Computed values

Au3Pt [C2/m] was studied in PBEsol, where its mean density of states in a window of roughly ±0.4 eV centred on E_F equals 0.392 states/eV per atom.
In3N2As [P3m1] was studied in PBEsol, where its V/N equals 19.0 Å³ per atom.
AuInSb2 [Pmm2] was studied in LDA (remark: doubtful: the cells may differ in a second way, such as a distortion that only some of them made, so their differences needn't come from the stated change), where its lowest zone-center optical phonon frequency (negative if imaginary) equals 40.57 cm^-1.
In2SbAlAs4 [R3m] was studied in PBEsol, where its lowest zone-center optical phonon frequency (negative if imaginary) equals 38.54 cm^-1.
W2TaMo3 [P2/m] (on the lattice of Ti2TaMo3) was studied in r2SCAN, where its electron-phonon coupling parameter equals 0.266 and its average distance an electron travels between collisions at 300 K equals 18.36 nm.
Within r2SCAN, CuIrSc2 [Fm-3m] is found to have a resistivity ρ at 300 K of 13.4 μΩ-cm.
Within LDA, Mg3AsCl3 [Pm-3m] is found to have a m_e* of 0.32 mₑ.
Within LDA, iodine trifluoride [Cmc21] (under an applied pressure of 2 GPa) (remark: doubtful: it relaxed to a cell whose proportions differ from the given one's by over 8%) is found to have a lowest zone-center optical phonon frequency (negative if imaginary) of 102.6 cm^-1.
cubic mercury telluride [F-43m] (ε_[110] = -1%, uniaxial) was studied in TM, where its V/N equals 34.7 Å³ per atom. Experiment gives unstrained HgTe (F-43m) a volume of 33.50 Å³/atom (diffraction).
Within evGW@r2SCAN, Mg4SSe3 [R3m] is found to have a calculated bandgap of 4.87 eV.
TiPtPd2 [P4/mmm] was studied in r2SCAN+rVV10 (remark: doubtful: the average over energy may be far from the value at the Fermi level itself, and can even change the other way), where its mean density of states in a window of roughly ±0.2 eV centred on E_F equals 0.338 states/eV per atom and its mean magnitude of the group velocity on the Fermi surface equals 2.720 10⁵ m/s.
Within r2SCAN+SOC, CuTi2C [P63/mmc] is found to have a formation energy from the elements of -0.50 eV/atom.
Cd2GeSe4 [I-42m] (biaxially strained by +2.4% in the (001) plane) was studied in r2SCAN, where its V/N equals 29.1 Å³ per atom.
Within r2SCAN, Zn3YMg2 [P4/mmm] is found to have a density of 4.885 g/cc, an avg. NN distance r_NN of 2.864 angstrom, a lattice parameter a of 3.331 angstrom, a lattice parameter c of 10.22 angstrom and an average nearest-neighbor distance at the 14-coordinate Zn site of 3.102 angstrom.
BiAgSr [P63mc] was studied in LDA, where its lowest zone-center optical phonon frequency (negative if imaginary) equals 56.93 cm^-1.
Within PBE0, strontium tungstate [P2/c] (remark: doubtful: it includes the strain energy of another functional's geometry) is found to have an energy difference ΔE with respect to the I41/a phase of 59.38 meV per atom.
Ti3CuRh2 [Cmmm] (in the unit cell of Rh2CuAl3) was studied in LDA, where its mean density of states in a window of roughly ±0.2 eV centred on E_F equals 0.824 states/eV per atom.
cristobalite-type germanium dioxide [P41212] (biaxially strained by -0.5% in the (100) plane) was studied in PBEsol, where its V/N equals 14.7 Å³ per atom. Experiment gives unstrained GeO2 (P42/mnm) a volume of 9.26 Å³/atom (diffraction).
Al7As2Sb5 [R3m] (ε_[11-20] = -1%, uniaxial) was studied in rVV10, where its calculated bandgap equals 0.27 eV.
Within r2SCAN, PbSnGe4S2Te4 [Cm] (biaxially strained by +3% in the (001) plane) (remark: without LO-TO splitting) is found to have a highest optical phonon frequency at Γ of 224 cm^-1.
Within PBEsol, GaBiS3 [P21/m] is found to have a m_e* of 0.36 mₑ.
Within vdW-DF-C09, GaAl2Ag3Au3Y3 [Imm2] (remark: doubtful: it includes the strain energy of another functional's geometry) is found to have a mixing enthalpy with respect to F-43m YAuAgAl and F-43m YAuAgGa of -4.309 meV per atom.
Within HSE06, ScSi2TaO8 [I-4] is found to have a calculated bandgap of 5.19 eV.
Within AK13, Zn3CdO4 [P-4m2] is found to have a m_e* of 0.24 mₑ.